First-principles data

| Formula | Symmetry | Case | Method | Remark | Result | measured |
|---|---|---|---|---|---|---|
| Cu6GeSi2S9 | Cc | - | r²SCAN | - | V/N 17.7 Å3/atom | - |
| RaBaPt | R3m | - | r²SCAN+rVV10 | - | V/N 45.7 Å3/atom | - |
| WMoS4 | Pm | - | vdW-DF3-opt2 | - | density ρ 6.35 g/cm3; formation energy with respect to competing phases -2 meV/atom | - |
| Cs3Mg2F7 (cesium magnesium fluoride) | I4/mmm | - | HSE | - | calculated smallest valence-to-conduction band separation at the same k-point 8.87 eV | - |
| Cu2Si7O15 | P21 | - | r²SCAN | - | V/N 12.6 Å3/atom | - |
| SrCa2SnTe4 | I4/mmm | - | r²SCAN | - | formation energy from the elements -1.51 eV atom⁻¹ | - |
| Cu2AsO4 | I41/amd | neutral O vacancy defect (v(O)) | r²SCAN | - | change in total cell magnetization due to one vacancy 0.00 μB | - |
| Ca-Pd-Au compound Ca5Pd2Au | I4/mcm | - | r²SCAN | - | magnetic moment per atom 0.00 Bohr magnetons per atom | - |
| CsNb3Ge5 (cesium niobium germanide) | P6/mmm | - | r²SCAN+rVV10 | - | density ρ 6.76 g/cm3; formation energy with respect to competing phases 233 meV/atom; atomisation energy per atom 4.77 eV atom⁻¹; DOS at E_F 0.34 per eV per atom | - |
| CdLi4Ge2Te2Se5 | Cc | - | r²SCAN+rVV10 | - | formation energy from the elements -0.80 eV atom⁻¹ | - |
| CuBe2AlS4 | Pmn21 | - | r²SCAN, without spin-orbit coupling, over all directions | - | electron effective mass 0.62 m0 | - |
| Mg15O14 (magnesium oxide) | P4/mmm | - | r²SCAN | with most of the surface rearranged | dominant facet family's share of the equilibrium crystal shape (ECS) area 89 %; flatness of the Wulff construction 16.28; elongation of the equilibrium crystal habit 1; sphericity of the equilibrium crystal shape 0.34 | - |
| TlFeCO6Te | P1 | - | r²SCAN+U+rVV10 | - | V/N 15.3 Å3/atom | - |
| Ra-Pd compound Ra3Pd2 | P63/mmc | - | r²SCAN | - | density ρ 6.74 g/cm3; formation energy with respect to competing phases 32 meV/atom; atomisation energy per atom 2.92 eV atom⁻¹; DOS at E_F 0.32 per eV per atom | - |
| SrGa2Te4 (strontium gallium telluride) | I422 | - | HSE | - | calculated smallest valence-to-conduction band separation at the same k-point 1.32 eV | SrGa2Te4 (I4/mcm): band gap = 0.93 eV (powder, 295 K, diffuse reflectance) |
| In5Ga2AlAs8 (indium gallium aluminum arsenide) | I-4m2 | (100) surface | r²SCAN | - | surface energy σ 0.62 J m⁻² | - |